Simulation summary

BaPdS2 (Cmcm), (110) surface, 17.0 Å film by DFT (LDA) -> ionization potential 3.64 eV
calcium silicon nitride (110) (I-42d, no. 122), 3.7-Å-thick slab by DFT-HSE06 -> ionization potential 4.81 eV
InSbTe3 (Pnma, no. 62), 2D slab, 4 monolayers by BEEF-vdW -> ionization potential 5.13 eV
MgBaGe (110) (P2_13, no. 198), 15.3-Å-thick slab by DFT-r2SCAN -> ionization potential 2.47 eV
tetragonal thallium monosulfide (100) (I4/mcm, no. 140), 11.5-Å-thick slab by DFT (LDA) -> ionization potential 5.78 eV
ordered HfS1.5Se0.5 (Pm, no. 6), 2D slab, 4 monolayers by optB88-vdW (remark: doubtful) -> ionization potential 6.16 eV
magnesium germanium nitride (110) (I-42d, no. 122), 8.3-Å-thick slab by DFT (LDA) -> ionization potential 5.47 eV
KO3I (P21/m), (010) surface, 12.7 Å film by DFT-PBEsol -> ionization potential 6.18 eV
Sn2CaRb2Se4 (010) (C2/m, no. 12), 6.2-Å-thick slab by HSE12 (remark: doubtful: the cell's symmetry or starting geometry may have kept it from a lower structure) -> ionization potential 5.08 eV
PdK2S2 (010) (Cmc2_1, no. 36), 11.5-Å-thick slab by DFT (LDA) -> ionization potential 3.35 eV
Mg2SrAs2 (10-11) (P-3m1, no. 164), 6.8-Å-thick slab by HISS -> ionization potential 4.42 eV
uranyl fluoride, sulfur substitutional on fluorine (S_F) in a sheet, substituted fraction x = 1/14 by DFT-HSE06 (remark: doubtful: the result may have an error that comes from the set-up or the analysis) -> ionization potential 9.56 eV
AgBSe2, germanium substitutional on boron (Ge_B) in a sheet, substituted fraction x = 1/8 by HISS (remark: doubtful) -> ionization potential 5.81 eV
WGaInO6 (100) (P-42_1m, no. 113), 7.0-Å-thick slab by DFT-r2SCAN (remark: doubtful: the cells may differ in a second way, such as a distortion that only some of them made, so their differences needn't come from the stated change) -> ionization potential 7.91 eV
In3Ga2P5 (Imm2), (100) surface, 8.0 Å film by r2SCAN+D3(BJ)-ATM -> ionization potential 5.48 eV
lithium peroxide (001) (Pnma, no. 62), 9.2-Å-thick slab by DFT-r2SCAN -> ionization potential 4.14 eV
ordered InTe0.5S0.5 (R3m, no. 160), 2D slab, 1 ML by TASK (remark: doubtful) -> ionization potential 5.92 eV
ordered In0.5Al0.5N (010) (Pna2_1, no. 33), 10.0-Å-thick slab by DFT-PBEsol -> ionization potential 5.62 eV
TaMoReSe6 (Cm), sheet, 3 layers by HSE06+D3 (remark: doubtful) -> ionization potential 5.33 eV
SnPbSSe (010) (Cm, no. 8), 6.3-Å-thick slab by HISS -> ionization potential 5.22 eV
BaHfS3 (Pnma), (001) surface, 6.9 Å film by DFT-PBEsol (remark: doubtful: the cells may differ in a second way, such as a distortion that only some of them made, so their differences needn't come from the stated change) -> ionization potential 6.01 eV
ordered Ga0.2Al0.8P0.8As0.2 (100) (Imm2, no. 44), 7.8-Å-thick slab by TASK -> ionization potential 5.97 eV
ZrS2 (P21/m), (100) surface, 4.8 Å film by r2SCAN+rVV10 -> ionization potential 6.22 eV [measured: ZrS2 (P-3m1): ionisation energy = 6.9 eV (single crystal, (001) face, photoemission threshold)]
ordered In0.2Ga0.8P0.2As0.8 (010) (Imm2, no. 44), 8.1-Å-thick slab by PBEsol+D3(BJ) -> ionization potential 4.90 eV